DFT results

Q: What does GGA-PBE give for Al5C3N (#186)?
A: The magnetic moment is 0.0 Bohr magnetons per atom.

Task: estimate the r²SCAN result for BaNiNpN3 (barium nickel neptunium nitride) (#63).
Answer: calculated bandgap energy 0.0 eV

Q: What does anisotropic Eliashberg theory in PBEsol give for Th3Si2 (thorium silicide) (#127)?
A: The Tc (aniso. Eliashberg) is 0.4 K.

Q: What does GW (G₀W₀@r2SCAN) give for RhGe3P3 (Cm) (start: r²SCAN)?
A: The calculated bandgap energy is 1.3 eV.

Q: What does r2SCAN+rVV10 give for Cs2LiScCl6 (cesium lithium scandium chloride) (#166)?
A: The magnetic moment is 0.0 Bohr magnetons per atom.

Q: What does r²SCAN give for intermetallic Ca2Pt2Zn (#65)?
A: The E_f is -0.8 eV/atom.

Q: What does GGA-PBE give for Ag2NdO4 (I41/a) (remark: 4f moments left out)?
A: The site magnetic moment (max.) is 0.14 μB, the μ0M is 0.08 T, the absolute value of the spin polarization at EF is 24 % and the energy by which FM order is favored over the best competing order is 4 meV per magnetic atom.

Task: estimate the r2SCAN linear response result for NaFeCrO5 (sodium iron chromium oxide) (#15) (transition: Néel).
Answer: T_N^MFA (linear response) 943 K, Curie-Weiss temperature from linear response -885 K, linear-response magnon bandwidth W 112 meV and spin-wave speed c from linear-response exchange parameters 57.1 km s⁻¹

Q: What does r2SCAN+rVV10 give for CsCuHg2Se3 (cesium copper mercury selenide) (#40) (remark: the crystal is unstable)?
A: The −ΔE_rxn for O2 uptake is 4.18 eV per molecule.

Q: What does r²SCAN give for BaNiCuP2 (barium nickel copper phosphide) (#119)?
A: The calculated bandgap energy is 0.0 eV.

Task: estimate the r²SCAN result for TlTe (I4/mcm).
Answer: magnetic moment 0.0 Bohr magnetons per atom

Task: estimate the r2SCAN+U+rVV10 result for La4CoI5 (lanthanum cobalt iodide) (#12).
Answer: E_f -1.2 eV/atom

Task: estimate the GGA-PBEsol result for NaZnPO4 (Cmcm).
Answer: magnetic moment 0.0 Bohr magnetons per atom

Q: What does r²SCAN give for NiCrOs2O8 (nickel chromium osmium oxide) (#65)?
A: The magnetic moment is 0.2 Bohr magnetons per atom.

Task: estimate the G₀W₀@r2SCAN result for RuSi4P4 (#1) (start: r²SCAN).
Answer: min. Eg^dir (G0W0, r2SCAN start) 2.38 eV and smallest vertical gap minus band gap by single-shot GW on r2SCAN orbitals 0.42 eV

Q: What does r2SCAN+rVV10 give for GdAc2O4Br (P4/mmm)?
A: The E_f is -3.5 eV/atom.

Q: What does r²SCAN give for intermetallic IrGa3 (#62)?
A: The magnetic moment is 0.0 Bohr magnetons per atom.

Q: What does r²SCAN give for LaOs2Si2 (lanthanum osmium silicide) (#139)?
A: The mean atomic volume is 18 Å^3/atom.

Q: What does GGA-PBE give for intermetallic YMg3 (#166)?
A: The magnetic moment is 0.0 Bohr magnetons per atom.

Task: estimate the GGA-PBEsol result for EuCu2Ge2 (I4/mmm).
Answer: PBEsol bandgap without the f bands for the valence state in the Hubbard-I approximation 0.0 eV

Task: estimate the r2SCAN+rVV10 result for Cs3Sc2Cl9 (cesium scandium chloride) (#164).
Answer: E_f -2.5 eV/atom

Q: What does r²SCAN give for FeNiB2 (iron nickel boride) (#26) (spin polarisation off)?
A: The modulus of elasticity in shear is 160 GPa and the Young's modulus (Y) is 410 GPa.

Task: estimate the r²SCAN result for WIr3 (Pm-3m).
Answer: bulk modulus 377 GPa

Task: estimate the HSE06 result for Tl5Be3F11 (P3m1).
Answer: calculated bandgap energy 5.0 eV

Q: What does LAK give for Rb2K2ZnP2 (rubidium potassium zinc phosphide) (#166)?
A: The ρ is 2.45 g/cm³ and the formation energy ΔEcp relative to the most competing phases is 0 meV atom⁻¹.

Experiment gives CoMoTeO6 (P21212) a volume of 13.10 Å³/atom (diffraction).
Task: estimate the r2SCAN+rVV10 result for CoMoTeO6 (#18).
Answer: mean atomic volume 13 Å^3/atom

Q: What does r²SCAN give for Zn3HfTaN5 (P21)?
A: The E_f is -0.9 eV/atom.

Task: estimate the r2SCAN+U result for Ba2MoO4 (I4/mmm).
Answer: magnetic moment 0.0 Bohr magnetons per atom

Task: estimate the r²SCAN result for intermetallic Re5Ni (#189).
Answer: calculated bandgap energy 0.0 eV

Q: What does r²SCAN give for Gd2TlN (P63/mmc)?
A: The E_f is -1.1 eV/atom.

Task: estimate the GGA-PBE result for CdGeO3 ilmenite (#148).
Answer: magnetic moment 0.0 Bohr magnetons per atom

Q: What does r2SCAN+rVV10 give for CoFe2S6 (cobalt iron sulfide) (#58)?
A: The E_f is -0.5 eV/atom.